Formula & Symmetry & Case & experiment & Functional & Remark & Result \\
\hline
wurtzite SiGe & P63mc & -1.6% biaxial strain in the (0001) plane & - & r2SCAN meta-GGA & - & average electron effective mass 0.26 m₀ \\
TiRu & R$\bar{3}$m, rhombohedral & - & - & PET-OMAD-S (machine-learned potential) & - & isotropic shear modulus μ (Hill approximation) 103.1 GPa; VRH-averaged elastic modulus E 265.0 GPa; stiffness matrix element C11 396.4 GPa; stiffness matrix element C12 110.9 GPa; stiffness matrix element C44 82.68 GPa; highest Gamma-point phonon wavenumber of the calculated cell 268.5 cm^-1 \\
cubic diamond (carbon) & - & [001] axis strained uniaxially by +1.6% & unstrained C (Fd-3m): volume 5.67 Å³/atom (diffraction) & GGA-PBE & - & average volume per atom 5.8 Å³ per atom \\
Nb$_{2}$ZrC & P6$_{3}$/mmc, hexagonal & - & - & PET-OMat-S (machine-learned potential) & - & E$_{f}$ -0.30 eV per atom \\
WMoN2 & Imm2 & - & - & GGA-PBEsol & - & electronic density of states near the Fermi level (within about 0.2 eV) 0.511 states/eV per atom; mean Fermi speed 6.003 10⁵ m/s; Drude plasma energy ħω_p averaged over directions 7.346 eV; direction-averaged ρλ 6.026 10⁻¹⁶ Ω m² \\
shandite Rh$_{3}$Sn$_{2}$S$_{2}$ & - & - & - & GGA-PBEsol & doubtful: the k-mesh, or the interpolation on it, may be too coarse & electron-phonon coupling strength λ 0.889; electron mean free path (EMFP) at room temperature 1.703 nm \\
InScN2 & P-4m2 & - & - & DFT-LDA & - & static ε$_{r}$ 12.0 \\
CaNi$_{2}$Si$_{2}$ & I4/mmm, tetragonal & - & - & GGA-PBEsol & - & average volume per atom 14.9 Å³ per atom \\
Cu$_{3}$Pt & Pm$\bar{3}$m, cubic & - & - & MEAM (force field) & - & enthalpy of mixing ΔH$_{mix}$ with respect to pure Fm$\bar{3}$m platinum and Fm$\bar{3}$m copper -111.4 meV atom⁻¹ \\
Mg$_{2}$ZnO$_{3}$ & I4/mmm, tetragonal & +2.25% biaxial strain parallel to (001) & - & GGA-PBEsol & - & lattice constant a 3.064 Å; lattice constant c 12.47 Å; density 4.596 g/cc; ⟨d$_{NN}$⟩ 2.073 Å; shortest O nearest-neighbour distance 2.059 Å; maximum first-shell bond length around oxygen 2.167 Å \\
2H-zinc monosulfide & - & - & ZnS (cubic, F-43m): hole mobility 0.001 m²/(V s) (298 K); ZnS (phase not stated): hole mobility 10 cm²/(V s) (300 K, high-purity), hole mobility 10 cm²/(V s) (single crystal, 300 K) & PBEsol on HSE06 bands+SOC & - & basal-plane hole mobility at room temperature 46.00 cm²/(V s); μ$_{h}$ along c at room temperature 30.84 cm²/(V s); μ$_{h}$ (strain-plane average, 300 K) 46.00 cm²/(V s); component of the hole mobility tensor normal to the strained plane at room temperature 30.84 cm²/(V s) \\
NaScSe2 & R-3m & - & a = 3.919 Å (single crystal, single-crystal XRD) & GGA-PBEsol & - & density 4.173 g/cc; ⟨d$_{NN}$⟩ 2.766 Å; lattice constant a 3.886 Å; lattice constant c 20.62 Å; average nearest-neighbor distance at the 6-coordinate Sc site 2.702 Å \\
3C-carborundum & F$\bar{4}$3m, cubic & +3% biaxial strain parallel to (110) & unstrained SiC (3C, F-43m): band gap 2.2 eV (298 K) & HSE06@PBE & - & calculated bandgap 2.03 eV \\
antifluorite sodium monosulfide & Fm$\bar{3}$m, cubic & - & C11 81.4 GPa (antifluorite), C12 33.4 GPa (antifluorite), C44 21.3 GPa (antifluorite) & GGA-PBEsol & - & isotropic shear modulus μ (Hill approximation) 18.35 GPa; VRH-averaged elastic modulus E 45.63 GPa; stiffness matrix element C11 55.41 GPa; stiffness matrix element C12 16.69 GPa; stiffness matrix element C44 17.71 GPa \\
KN3 & R-3m & - & KN3 (I4/mcm): volume 16.62 Å³/atom (diffraction) & r2SCAN meta-GGA & - & average volume per atom 20.3 Å³ per atom \\
WV$_{2}$Ru & Fm$\bar{3}$m, cubic & - & - & r2SCAN meta-GGA & - & average volume per atom 13.9 Å³ per atom \\
ReC2 & P63/mmc & - & - & GGA-PBEsol & - & average volume per atom 9.5 Å³ per atom \\
InSc$_{2}$N$_{3}$ & P3m1, trigonal & - & - & GGA-PBEsol & - & B$_{0}$ 144 GPa \\
MgZnO$_{2}$ & P4/mmm, tetragonal & +2.4% biaxial strain parallel to (001) & MgZnO2 (alloy, P63mc): band gap 4.5 eV (film) & GGA-PBE & - & calculated minimum direct band gap 2.697 eV \\
YGa$_{2}$ & P6/mmm, hexagonal & at the lattice parameters of YSi$_{2}$ & - & PET-OMAD-S (machine-learned potential) & without LO-TO splitting & top zone-centre optical mode 307 cm^-1 \\
TiTaW$_{2}$ & P4/mmm, tetragonal & - & - & GGA-PBEsol & - & elastic Debye temperature θ$_{D}$ 274.7 K \\
SrAlGeH & P3m1, trigonal & +1% biaxial strain parallel to (0001) & - & GGA-PBEsol & - & B$_{0}$ 49 GPa \\
SnSi$_{3}$ & Fmm2, orthorhombic & -0.5% biaxial strain parallel to (001) & - & r2SCAN meta-GGA & - & maximum first-shell bond length around silicon 2.623 Å; out-of-plane strain ε$_{⊥}$ for the (001) orientation 0.375 % \\
IrRhNiAl$_{3}$ & P4mm, tetragonal & - & - & GGA-PBEsol & - & lowest ω$_{opt}$(Γ) (< 0 if imaginary) 106.1 cm^-1; phonon-limited in-plane resistivity ρ$_{ab}$ at room temperature 10.62 micro-ohm cm; ρ$_{ph}$(300 K) along c 14.93 micro-ohm cm; electron-phonon coupling strength λ 0.369; electron mean free path (EMFP) at room temperature 21.66 nm \\